Calculated properties

Q: What does DFT (r2SCAN) give for ordered Sc$_{4}$BNSe$_{1.5}$S$_{0.5}$ [C2/m, #12]?
A: The calculated band gap E$_{g}$ is 0.00 eV.

Task: estimate the DFT (PBEsol) result for Fe$_{2}$Co$_{3}$Cu$_{3}$ [P$\bar{4}$m2, #115].
Answer: calculated band gap E$_{g}$ 0.00 eV

Task: estimate the hybrid DFT (HSE06) result for a nanosheet of NbSe$_{2}$Cl$_{2}$.
Answer: calculated band gap E$_{g}$ 2.16 eV

Task: estimate the revPBE0 result for CaH2S2 [P-3m1].
Answer: calculated band gap E$_{g}$ 5.39 eV

Q: What does optB86b-vdW give for V$_{5}$Se$_{2}$S$_{2}$ [C2/m, #12] (+3.6% (001) biaxial strain)?
A: The calculated band gap E$_{g}$ is 0.00 eV.

Task: estimate the HSE06@PBE result for ordered Sn$_{0.25}$Si$_{0.75}$O$_{2}$ [C2, #5] (+1.5% (001) biaxial strain).
Answer: calculated band gap E$_{g}$ 5.45 eV

Task: estimate the PBEsol+SOC result for Sr2PtCoSi2 [P-4m2].
Answer: calculated band gap E$_{g}$ 0.00 eV

Q: What does LAK give for CrRh$_{3}$ [Pm$\bar{3}$m, #221]?
A: The calculated band gap E$_{g}$ is 0.00 eV.

Q: What does GW (G0W0@PBE) give for ordered Ga$_{0.5}$Al$_{1.5}$BN$_{3}$ [P3m1, #156] (under an applied pressure of 10 GPa)?
A: The calculated band gap E$_{g}$ is 5.10 eV.

Task: estimate the TPSS result for rocksalt CdS [Fm$\bar{3}$m, #225] ((111) plane strained biaxially by +3.6%, remaining dimensions unchanged).
Answer: calculated band gap E$_{g}$ 0.44 eV
Experimentally, unstrained CdS (P63mc) has a band gap of 2.5 eV.

Q: What does r2SCAN50 give for Bi$_{3}$SbSe$_{2}$Te$_{4}$ [Pm, #6] (+2% (010) biaxial strain)?
A: The calculated band gap E$_{g}$ is 2.37 eV.

Q: What does HSEsol give for Zr5SSe9 [P3m1] (-3% biaxial strain in the (0001) plane)?
A: The calculated band gap E$_{g}$ is 0.43 eV.

Task: estimate the v2-sregTM result for CaIr$_{2}$In$_{2}$ [I4/mmm, #139] (uniaxial [001] strain of +3%, laterally clamped).
Answer: calculated band gap E$_{g}$ 0.00 eV

Q: What does DFT (r2SCAN) give for ZrMoCN [R3m, #160] (under an applied pressure of 6 GPa)?
A: The calculated band gap E$_{g}$ is 0.00 eV.

Task: estimate the TPSS result for Ag3Cl5 [C2/m].
Answer: calculated band gap E$_{g}$ 0.00 eV

Q: What does HISS give for IrCo$_{6}$Ni$_{5}$ [Cmmm, #65] (uniaxial [001] strain of +4.5%, laterally clamped)?
A: The calculated band gap E$_{g}$ is 0.00 eV.

Task: estimate the PBEsol+D3(BJ) result for ordered K$_{0.5}$Na$_{0.5}$TlCl$_{4}$ [I$\bar{4}$, #82] (uniaxial [100] strain of -1%).
Answer: calculated band gap E$_{g}$ 2.02 eV

Q: What does vdW-DF-C09 give for GeSb$_{6}$S$_{10}$ [R$\bar{3}$m, #166] (under an applied pressure of 0.5 GPa)?
A: The calculated band gap E$_{g}$ is 0.37 eV.

Q: What does hybrid DFT (HSE06) give for K$_{4}$BeAsP [R3m, #160]?
A: The calculated band gap E$_{g}$ is 1.65 eV.

Q: What does B1WC give for InGeP [P3m1, #156] (+0.75% (0001) biaxial strain)?
A: The calculated band gap E$_{g}$ is 0.71 eV.

Task: estimate the hybrid DFT (HSE06) result for VTaS$_{4}$ [P2$_{1}$2$_{1}$2, #18].
Answer: calculated band gap E$_{g}$ 0.00 eV

Q: What does DFT (r2SCAN) give for RuCo$_{2}$NiAl$_{2}$ [P3m1, #156] (under an applied pressure of 7.5 GPa)?
A: The calculated band gap E$_{g}$ is 0.00 eV.

Q: What does DFT (PBEsol) give for Ag$_{2}$SiSe$_{3}$ [Cc, #9] (under an applied pressure of 1.5 GPa)?
A: The calculated band gap E$_{g}$ is 1.09 eV.

Task: estimate the DFT (PBEsol) result for Lu5BiTe4 [Immm] (on the lattice of Lu5BiSe4).
Answer: calculated band gap E$_{g}$ 0.00 eV

Q: What does B3LYP give for BaNb2O6 [Pmma] (-1.2% biaxial strain in the (001) plane)?
A: The calculated band gap E$_{g}$ is 3.60 eV.
In experiments on unstrained BaNb2O6 (C2221), the band gap is 3.77 eV (powder, diffuse reflectance).

Task: estimate the hybrid DFT (HSE06) result for MgZn$_{2}$SeTe$_{2}$ [Immm, #71].
Answer: calculated band gap E$_{g}$ 0.00 eV

Task: estimate the TASK result for Be$_{8}$CoIrAl$_{2}$ [P$\bar{4}$m2, #115] (under an applied pressure of 6 GPa).
Answer: calculated band gap E$_{g}$ 0.63 eV

Task: estimate the HSE06+D3 result for AuGaP$_{2}$Se$_{6}$ [P$\bar{3}$1c, #163].
Answer: calculated band gap E$_{g}$ 1.02 eV

Q: What does optB88-vdW give for CS$_{2}$ [Cmce, #64]?
A: The calculated band gap E$_{g}$ is 2.82 eV.

Task: estimate the vdW-DF-cx result for ordered Cd$_{0.625}$Hg$_{0.375}$Se$_{0.75}$Te$_{0.25}$ [R3m, #160] (uniaxial [1$\bar{1}$00] strain of -1.5%).
Answer: calculated band gap E$_{g}$ 0.00 eV

Q: What does DFT (LDA) give for PtZn$_{2}$Ga [P6$_{3}$/mmc, #194]?
A: The calculated band gap E$_{g}$ is 0.00 eV.

Task: estimate the r2SCAN+D4 result for tetradymite-type Sb$_{2}$SeTe$_{2}$ (sheared by +5.4% between the [1$\bar{1}$00] and [0001] axes) (remark: doubtful: the gap is so narrow that the bands may be crossed or inverted).
Answer: calculated band gap E$_{g}$ 0.12 eV
As measured, unstrained Sb2SeTe2 (R-3m) has a band gap of 0.34 eV (296 K, optical transmission).